DFT results

According to r2SCAN meta-GGA, Lu2ZnO4 [Fd-3m] has a bulk modulus B of 144 GPa.

According to r²SCAN+U, F7Na3Np [Cm] has a Np atomic magnetic moment μ(Np) of 2.58 Bohr magnetons.

According to r2SCAN meta-GGA, Pd9YZr2 [P4/mmm] has a reflectance at 450 nm of 65 %, a reflectance at 550 nm of 63 %, a reflectance at 633 nm of 59 % and a reflectance at 650 nm of 58 %.

According to r²SCAN+rVV10, GeTe2 [C2/c] has a formation energy per atom of 0.01 eV/atom.

At the r2SCAN meta-GGA level, Ag2F8GaSr [P2/m] shows a mean net atomic charge of Ag from Bader analysis of 1.06 e, a mean net atomic charge of Sr from Bader analysis of 1.74 e, a mean net atomic charge of Ga from Bader analysis of 2.19 e and a mean net atomic charge of F from Bader analysis of -0.76 e.

At the HSE06 hybrid DFT level, TlHgRuCl6 [C2] shows a magnitude of the largest Ru magnetic moment within atomic spheres of 0.75 Bohr magnetons.

At the r2SCAN meta-GGA level, CGe2Ti2Y2 [I4/mmm] shows a mean imaginary dielectric constant ε₂ due to interband transitions at wavelengths of 800 to 2500 nm of 21.

According to r²SCAN+U+rVV10, C3H8CoN2O6 [P2_12_12_1] has a formation energy per atom of -0.78 eV/atom.

According to r2SCAN meta-GGA, Co7Ni3 [Amm2] has a Co-3d N(E_F) per eV per Co atom of 0.68 and a Ni-3d N(E_F) per eV per Ni atom of 0.59.

According to r2SCAN meta-GGA, Rh2Sr5 [C2/c] has a 44 component of the elastic stiffness tensor in Voigt notation of 19.2 GPa, a 55 component of the elastic stiffness tensor in Voigt notation of 17.7 GPa, a 66 component of the elastic stiffness tensor in Voigt notation of 10.5 GPa, a 15 component of the elastic stiffness tensor in Voigt notation of 0.3 GPa, a 25 component of the elastic stiffness tensor in Voigt notation of -3.0 GPa and a 35 component of the elastic stiffness tensor in Voigt notation of -3.4 GPa.

According to r²SCAN+rVV10, Cr2GeK2Se6 [C2/m] has an electron effective mass along a of 0.90 mₑ, an electron effective mass m_e* along the b direction of 1.3 mₑ and an effective mass of electrons along the ab-plane normal of 13 mₑ.

At the r2SCAN meta-GGA level, FrN2Ta [I-42d] shows an energy separation ΔE to the next valence band of 0.00 eV.

According to r2SCAN meta-GGA, As2CePd3 [C2/m] has a volume per atom of 18.4 Å³ per atom. Experiment gives it a volume of 18.14 Å³/atom (diffraction).

According to r2SCAN meta-GGA, τ-boride B6Co21Ta2 has a magnetization M of 0.86 μB per atom.

At the HSE06 hybrid DFT level, CaF4Mn [P4/nbm] shows a magnitude of the largest Mn magnetic moment within atomic spheres of 4.24 Bohr magnetons.

At the r2SCAN meta-GGA level, Sr2Cu2O5 [Pbam] shows a ρλ product along the least favorable axis of 125 ×10⁻¹⁶ Ω m².